DFT results

Within DD-PBE0 on HSE06 geometries, B on Si's site next to interstitial Cu in alpha-quartz SiO2 (P3221) (charge -1, spin 1/2, about C2 symmetry, nucleus: Cu with 2 O at 2.07 Å and 1 Si at 2.34 Å, part of the defect and with the most spin) (remark: transition-metal guests' couplings missed their lab check; this charge is never the stable one; much of the isotropic part may be the PAW potential's error; the orbital term is left out, and may be large) is found to have a ⁶³Cu isotropic hyperfine constant of 3088 MHz.

Within RPBE//rev-vdW-DF2, CH₃CH₂C(ads) → CH₃CHC(ads) + H(ads) on Al-terminated Al₃Ta(110) (remark: not checked against measurements) is found to have a ΔE of reaction with adsorbates at infinite separation of 0.49 eV.

gaseous c-C3F6O (name: hexafluoropropylene oxide) was studied in binary-encounter-Bethe (BEB) theory on Hartree-Fock orbitals with an ωB97M-V threshold (remark: not checked against measurements), where its Maxwellian electron-impact ionization rate coefficient at Te = 2 eV equals 1.8e-17 m³/s, its Maxwellian electron-impact ionization rate coefficient at Te = 3 eV equals 2.8e-16 m³/s, its Maxwellian electron-impact ionization rate coefficient at Te = 5 eV equals 3.5e-15 m³/s and its Maxwellian electron-impact ionization rate coefficient at Te = 10 eV equals 3.3e-14 m³/s.

A Ga atom (bonded to 4 O; 3.55 Å from the defect) at interstitial H (charge -1; as H on metal; nearest metals In at 1.8 Å, In at 2.1 Å, Zn at 2.9 Å, In at 3.4 Å and In at 3.5 Å) in amorphous InGaZnO₄ with a low mass density of 5.53 g cm⁻³ was studied in LAK on r²SCAN geometries (remark: such values missed their lab check; a learned potential made the glass; usually not the lowest form at this charge), where its ⁷¹Ga NMR quadrupolar coupling parameter C_Q equals -8.9 MHz.

Within r²SCAN, ZnO (P63mc) with Ge on 2.08% of the Zn sites (8.8×10²⁰ cm⁻³) (periodic array of neutral dopants, at the undoped r2SCAN lattice, no spin-orbit coupling) (remark: not checked against measurements) is found to have a free-electron-to-donor ratio n/ND of 2.

A Zn atom (bonded to 4 O; 3.09 Å from the defect) at interstitial H (charge +1; as a hydroxyl; nearest metals Zn at 2.4 Å, Ga at 2.4 Å, Ga at 2.5 Å, Ga at 2.5 Å and Zn at 2.6 Å) in amorphous InGaZnO_x (In/Ga/Zn molar ratio 1/3/6) was studied in HSE06 on r²SCAN geometries (remark: such values missed their lab check; a learned potential made the glass; includes a lasting rearrangement of the glass), where its ⁶⁷Zn quadrupolar coupling constant C_Q equals -18.0 MHz.

the gas-phase ion-pair dissociation e⁻ + BI₂ → BI⁺ + I⁻ + e⁻ was studied in r²SCAN-D4//ωB97X-D3(BJ) (remark: not checked against measurements), where its thermochemical threshold at 0 K equals 8.44 eV.

Within RPBE, Ru₂Al₃ (I4/mmm) (Os₂Al₃ structure, under uniaxial tensile stress along [100]) (remark: the same calculation in r2SCAN missed its lab check) is found to have an ideal tensile strength (first maximum of the true stress) of 18.9 GPa.

Within r²SCAN, hexagonal close-packed Ru(11-20) with randomly deposited, annealed O at an areal density of 7.5 atoms/nm² (averaged over 2 independent structures, in-plane cell area 80 Å²) (remark: not checked against measurements) is found to have a k∥-conserving fraction of electron reflection of 0.46 and an electron interband reflection coefficient of 0.55.

the gas-phase reaction SrMe2 → SrMe + Me was studied in a collision-limit estimate on ωB97M(2)//PBE0-D3(BJ) (remark: not checked against measurements), where its log10 of the upper limit to the high-pressure-limit rate constant (s⁻¹) at 200 °C equals -4.5, its log10 of the upper limit to the high-pressure-limit rate constant (s⁻¹) at 300 °C equals -0.8 and its log10 of the upper limit to the high-pressure-limit rate constant (s⁻¹) at 400 °C equals 1.7.

The reaction Sn* + 4 F* + 4 Sn(acac)2(g) → Sn vacancy + Sn(acac)4(g) + 4 SnF(acac)(g) at a top Sn atom (originally bonded to 6 F) on SnF₄(001) (surface unit cell of 1.65 nm²) was studied in ωB97M-V//r²SCAN+rVV10 (remark: r2SCAN+rVV10 missed its lab check on which materials etch), where its total reaction energy per atom removed equals 3.76 eV.

Within r²SCAN, an O atom (bonded to 3 In; to 4 In without the defect; 3.75 Å from the defect) at an O vacancy (charge +2; the missing O was bonded to 3 In and 1 Zn; nearest metals Zn at 2.5 Å, In at 2.6 Å, In at 2.7 Å, In at 2.7 Å and In at 3.0 Å) in a-InZnO (In:Zn = 5:1) (remark: not checked against measurements; a learned potential made the glass; without the cell's charged background, about 0.2 eV higher per unit of positive charge; with the core hole its sign may differ) is found to have an initial-state contribution to the O 1s binding energy shift from the average over O atoms in the defect-free film of 0.41 eV and a change in the atom's initial-state O 1s binding energy on introducing the defect of 0.20 eV.

the gas-phase reaction InH2(NCO) → InH + HNCO was studied in PBE0-D3(BJ) (remark: not checked against measurements), where its ΔrH(298 K) equals 76.4 kJ/mol and its reaction entropy at a temperature of 298 K and a pressure of 1 bar equals 124 J/(mol K).

Within RPBE, substitutional Li in bcc Fe (Im-3m) (remark: this method missed its lab check) is found to have a formation energy change ΔE_form for a -1.5% hydrostatic change in cell volume of 19 meV, a formation energy change ΔE_form for a +1.5% hydrostatic change in cell volume of -26 meV, a ΔEf at -2% biaxial strain in the (110) plane of 20 meV, a ΔEf at +2% biaxial strain in the (110) plane of -44 meV, a ΔEf at -1% strain under uniaxial stress along [100] of 2 meV and a ΔEf at +1% strain under uniaxial stress along [100] of -6 meV.

the gas-phase dissociation GaCl2(OMe) → GaCl2 + OCH3 was studied in CCSD(T)//ωB97X-D3(BJ) (remark: not checked against measurements), where its BDE(0 K) equals 3.81 eV.

Within RPBE//r²SCAN+rVV10, the etch step *MoCl3 + *Cl → MoCl4(g) (the Mo is an adatom, and takes Cl from the terrace) on Mo(110) whose terrace holds 3.6 Cl atoms per nm² (surface unit cell of 1.12 nm²) (remark: not checked against measurements; the open-shell product is less sure) is found to have an effective activation energy Ea,eff (largest uphill climb from any state to a later one, desorption included) of 3.24 eV.

Within r²SCAN, an O atom (bonded to 3 In and 1 Zn; 3.23 Å from the defect) at interstitial H (charge +1; as a hydroxyl; nearest metals Zn at 2.3 Å, In at 2.6 Å, In at 2.6 Å, Zn at 2.6 Å and In at 2.9 Å) in a-InZnO (In:Zn = 2:1) (remark: not checked against measurements; a learned potential made the glass; without the cell's charged background, about 0.2 eV higher per unit of positive charge; with the core hole its sign may differ) is found to have an initial-state contribution to the O 1s binding energy shift from the average over O atoms in the defect-free film of 0.75 eV and a change in the atom's initial-state O 1s binding energy on introducing the defect of 0.04 eV.

Within r²SCAN+rVV10, a free-standing HfO₂ slab (parent phase: polar orthorhombic Pca21, orientation: (101), cation layers: 8) (polar axis along c, 3 H₂O adsorbed on each surface per 36 Å² cell) (remark: not checked against measurements; it may have no barrier to the lower form; only metastable) is found to have a cation interlayer relaxation Δd_1,2 vs. bulk (counted from the P+ surface) of -11.9 %, a cation interlayer relaxation Δd_2,3 vs. bulk (counted from the P+ surface) of 3.8 %, a cation interlayer relaxation Δd_3,4 vs. bulk (counted from the P+ surface) of 0.1 %, a cation interlayer relaxation Δd_4,5 vs. bulk (counted from the P+ surface) of 1.4 %, a cation interlayer relaxation Δd_5,6 vs. bulk (counted from the P+ surface) of 1.6 % and a cation interlayer relaxation Δd_6,7 vs. bulk (counted from the P+ surface) of 0.0 %.

the aqueous equilibrium [Cu(C2H5O7P2)(H2O)4]⁻ ⇌ [Cu(C2H5O7P2)(OH)(H2O)2]²⁻ + H2O + H⁺ (ligand, in any protonation state: 1-hydroxyethane-1,1-diphosphonate) was studied in r²SCAN-D4/SMD//B3LYP-D4 with no outer waters and a literature proton hydration energy (remark: the same calculation in ωB97M-V/SMD missed its lab check; the method's mean absolute error on like measurements is 4.0 log units), where its acid dissociation constant (pKa) at 25 °C equals 5.7.

an O vacancy near the interface of monoclinic HfO₂ with its (001) face on amorphous SiO₂ (2.5 Å into the monoclinic HfO2 from interface 1, total charge 0, reaction: among the atoms of the O vacancy + H2, a step that breaks Hf-H and forms Hf-H and Hf-H) was studied in RPBE (remark: one path at one site in one model; a more direct path may be much lower; a doubtful saddle; no saddle lies above both ends; not checked against measurements), where its ΔETS vs. neutral site + H₂(g) equals 0.54 eV.

Within HSE06-D3(BJ)//r²SCAN+rVV10, the reaction N-H* + HfI4 → N-HfI3* + HI at a full inhibitor layer of acetylacetone (enol) (bound by Hacac + NH2* → C5H7O2* + NH3; 3.4 per nm²), less one molecule per cell, on amorphous Si₃N₄, surface groups: 4.3 NH₂/nm² + 4.3 NH/nm² (1.16 nm² surface unit cell) (remark: not checked against measurements; its edge-sharing tetrahedra may be unusually reactive; one patch of a glass that a learned potential made; the slab has a lower form) is found to have an overall reaction energy, separated reactants to separated products of -0.06 eV.

An Au dopant on a Ga site in monoclinic Ga₂O₃ (global-minimum configuration found for each charge state) was studied in HSE (remark: not checked against measurements), where its lowest eigenvalue of the elastic dipole tensor in charge state +2, with the Fermi level at the VBM (positive for lattice expansion) equals 2.3 eV, its intermediate principal component of the defect elastic dipole in charge state +2, Fermi energy at the valence-band maximum, positive for a defect that expands the host equals 6.1 eV and its elastic dipole tensor, max. principal value (q = +2, EF at VBM, > 0 for expansion) equals 6.8 eV.

Within rev-vdW-DF2 on r²SCAN+rVV10 geometries, the reaction Si-N + H2 → Si-H + H-N of one molecule with one Si-N bond in Si₂₈B₂₄N₅₄C₈H₁₀ model of amorphous SiBCN with 8 at.% hydrogen (for a single typical 1.75 Å bond, target Si 4-fold coordinated by N, leaving N attached to 1 B and 2 Si at 109° and 129° to the bond) (remark: not checked against measurements; the glass is a bond-switching model; this glass's gap and easiest reactions may be those of defects) is found to have a ΔE(free molecule + empty glass → pre-reaction complex) of 0.39 eV.

Within r²SCAN, Heusler LuCu₂In (Fm-3m) is found to have a unit cell dimension a of 6.4931 Å. In experiments on it, a = 6.509 Å (diffraction).

Within PBEsol (partly with r²SCAN force constants) + T-matrix and Boltzmann transport, a Li dopant on an Al site in B3 AlAs (q = -2, n_def = 1 × 10²⁰ cm⁻³, no scattering by free carriers) (remark: the same calculation in r2SCAN missed its lab check on dopants that give free carriers; the defect's scattering is probably a little low; the change in the bonds probably reaches beyond the atoms calculated) is found to have a κL reduction at room temperature of 56 % and a defect contribution to the thermal resistivity at room temperature of 18 m K/kW.

Within r²SCAN, an O atom (bonded to 1 In and 3 Zn; 2.66 Å from the defect) at an O vacancy holding two H (charge 0; as two H on metals; the missing O was bonded to 2 In and 2 Zn; nearest metals Zn at 1.9 Å, In at 2.1 Å, In at 2.2 Å, Zn at 3.0 Å and Zn at 3.3 Å) in amorphous In-Zn oxide (In:Zn = 1:2) (remark: not checked against measurements; a learned potential made the glass; with the core hole its sign may differ) is found to have an initial-state contribution to the O 1s binding energy shift from the average over O atoms in the defect-free film of -0.34 eV and a change in the atom's initial-state O 1s binding energy on introducing the defect of -0.30 eV.

the gas-phase reaction TeH(OEt) → TeH(OH) + C2H4 was studied in CCSD(T)//PBE0-D3(BJ) (remark: not checked against measurements), where its ΔrH(298 K) equals 60.0 kJ/mol.

the gas-phase ion-pair formation e⁻ + Si(nBu)Cl2 → Si(nBu)Cl⁺ + Cl⁻ + e⁻ was studied in CCSD(T)//ωB97X-D3(BJ) (remark: not checked against measurements), where its thermochemical threshold at 0 K equals 7.82 eV.

Within HSE, a H dopant on a Ge site in zinc-blende GeSi is found to have a PL FWHM (300 K, electron capture, initial charge 0) of 0.33 eV.

the gas-phase ion-pair formation e⁻ + Ni(acac) → Ni⁺ + acac⁻ + e⁻ (acac: acetylacetonato) was studied in B2GP-PLYP-D3(BJ)//ωB97X-D3(BJ) (remark: not checked against measurements), where its thermochemical threshold at 0 K equals 9.01 eV.

Mo₂CoB₂ (Immm) (relaxed using the r2SCAN functional, a the shortest axis and c the longest) was studied in GGA-PBEsol, where its ρ₀λ product along a (constant mean free path approximation) equals 10.5 ×10⁻¹⁶ Ω m², its ρ₀λ product along b (constant mean free path approximation) equals 8.87 ×10⁻¹⁶ Ω m², its c-axis ρ₀λ figure of merit in the constant-mean-free-path approximation equals 14.0 ×10⁻¹⁶ Ω m² and its ρλ product (constant mean free path, from the direction-averaged conductivity) equals 10.7 ×10⁻¹⁶ Ω m².

One triplet O2 molecule in a-C:H (36 at.% H, C₉₆H₅₄) (lowest-energy site in one cell, centered 2.17 Å from the nearest atom of the pristine glass, shortest contact O–H 2.18 Å) was studied in r²SCAN on r²SCAN+rVV10 geometries (remark: not checked against measurements; the glass is a bond-switching model; the search can miss sites where the gas takes an electron or reacts), where its solution energy (relative to the free gas, negative if bound) equals 0.26 eV.